Simulation summary

When monoclinic AsSe4Te (C2/m, monoclinic) is calculated with r2SCAN+D3, the volume is 24.9 Å³/atom.
When orthorhombic CaGe2La (Amm2, orthorhombic) is calculated with r²SCAN, the density is 5.21 g/cm³, the energy above competing phases is 44 meV/atom, the cohesive energy is 4.27 eV/atom and the states at Fermi level is 0.65 per eV per atom.
When orthorhombic O7STe2 (Pmn2_1, orthorhombic) is calculated with r2SCAN+D4, the bulk modulus is 36 GPa.
When tetragonal CuHgInTe3 (I-42d, tetragonal) is calculated with HSE, the volume is 32.1 Å³/atom.
Experimentally, TeO2 (P41212) has a volume of 14.70 Å³/atom (diffraction). When alpha-TeO2 (P41212) is calculated with HSE, the volume is 15.4 Å³/atom.
We ran r2SCAN+rVV10 on the (111) surface of BaTl8 (I4/mmm) and found that its work function is 3.44 eV.
When SrIrBe (P4/nmm) is calculated with r2SCAN+rVV10, the formation energy is -0.23 eV/atom.
When monoclinic Ga11Nb18V (C2, monoclinic) is calculated with r²SCAN, the volume is 16.8 Å³/atom.
We ran r²SCAN on monoclinic Al2CaO4 (P2_1/m, monoclinic) and found that its elongation of the equilibrium shape is 1.23, its flatness of the equilibrium shape is 1.01, its share of the equilibrium shape on its main form of face is 25 %, its mean surface energy of the equilibrium shape is 1.26 J/m², its formation energy of a 5 nm particle is -3.215 eV per atom and its sphericity of the equilibrium shape is 0.874.
We ran rev-vdW-DF2 on ScCl (R-3m) and found that its formation energy is -1.58 eV/atom.
When orthorhombic C2TaZr2 (Pmmm, orthorhombic) is calculated with r²SCAN, the volume is 14.6 Å³/atom.
We ran HSEsol on Mg3HgZn12Te16 (I-4m2) and found that its net magnetic moment is 0.00 μB/atom.
When α-O2Pb is calculated with r²SCAN, the net magnetic moment is 0.00 μB/atom.
We ran r²SCAN on orthorhombic GaLa3O6(110) surface (Cmc2_1, orthorhombic) and found that its surface energy is 0.87 J/m2.
When orthorhombic Sb4Tb5Te (Immm, orthorhombic) is calculated with r²SCAN, the bulk modulus is 65 GPa.
We ran r²SCAN on orthorhombic O7RuY3(110) surface (C222_1, orthorhombic) (remark: may be polar) and found that its surface energy is 1.25 J/m2.